When KNa2CuO2 (I4/mmm) is calculated with DSH, the computed band gap is 5.33 eV.
When BaCu2Te2 (P-3m1) is calculated with DFT (LDA), the computed band gap is 0.33 eV.
We ran DFT-HSE06 on SrH2CaO2BrCl (Cm) and found that its computed band gap is 6.01 eV.
When Nb2Mo3 (I4/mmm) is calculated with DFT-r2SCAN, the computed band gap is 0.00 eV.
When Y2CrN (C2/m) is calculated with HSEsol, the computed band gap is 0.00 eV.
We ran DFT-r2SCAN on CuAlSnSe4 (I-4) (+1% biaxial strain parallel to (001)) and found that its computed band gap is 0.98 eV. As measured, unstrained CuAlSnSe4 (tetragonal) has a band gap of 1.9 eV.
When ordered Sc0.6In0.2Al0.2N (Imm2) is calculated with PBE0, the computed band gap is 2.90 eV.
We ran DFT-HSE06 on LaPd3Au2 (P6/mmm) (constrained to the SrPd3Au2 lattice) and found that its computed band gap is 0.00 eV.
When CsRbAs2H2 (Cm) is calculated with DFT-HSE06, the computed band gap is 1.06 eV.
We ran DFT-HSE06 on MgHg4SeTe4 (Imm2) (at 1 GPa) and found that its computed band gap is 0.39 eV.
We ran DFT-PBEsol on SrCaPt3Zn (R3m) (-1.5% uniaxial strain parallel to [1-100]) and found that its computed band gap is 0.00 eV.
When KGaS2 (C2/c) is calculated with DFT-HSE06, the computed band gap is 4.24 eV.
When MgPtCuIn (F-43m) is calculated with DFT-PBEsol, the computed band gap is 0.00 eV.
We ran DD-RSH-CAM on Zr3N4 (R-3m) (+0.8% biaxial strain parallel to (0001)) and found that its computed band gap is 1.97 eV. As measured, unstrained Zr3N4 (cubic Th3P4 type, I-43d) has a band gap of 1.6 eV (direct; spectroscopy combined with theory, soft X-ray spectroscopy).
When Hg2Cd4S3Se3 (P3m1) (constrained to the Hg2Zn4S3Se3 lattice) is calculated with SOGGA, the computed band gap is 0.20 eV.
We ran DFT-PBEsol on InGa2BP4 (R3m) (ε_biax = +1% in the (0001) plane, all other strains zero) (remark: doubtful: the gap is so narrow that the bands may be crossed or inverted) and found that its computed band gap is 0.07 eV.
We ran DFT-PBEsol on KMgPCl6 (P312) (+1.2% biaxial strain parallel to (10-10)) and found that its computed band gap is 3.16 eV.
When RuRhGaGe (F-43m) is calculated with DFT-r2SCAN, the computed band gap is 0.00 eV.
When AlB2PAs2 (Imm2) is calculated with r2SCAN50, the computed band gap is 3.48 eV.
When NaBO2 (Cc) is calculated with GW (G0W0 from r2SCAN), the computed band gap is 7.27 eV.
When CH5NO2 (Pc) (at 4 GPa) is calculated with DFT (LDA), the computed band gap is 3.62 eV.
We ran BLYP on Sr2PdCuAs2 (P-6m2) and found that its computed band gap is 0.00 eV.
We ran HSE12 on Sb2S2Se (R-3m) and found that its computed band gap is 1.03 eV. In the lab, Sb2S2Se (alloy, Pnma) shows a band gap of 1.42 eV (film, optical transmission).
When AgLi2LaP2 (P-3m1) (-3% uniaxial strain parallel to [0001]) is calculated with GW (G0W0 from r2SCAN), the computed band gap is 0.71 eV.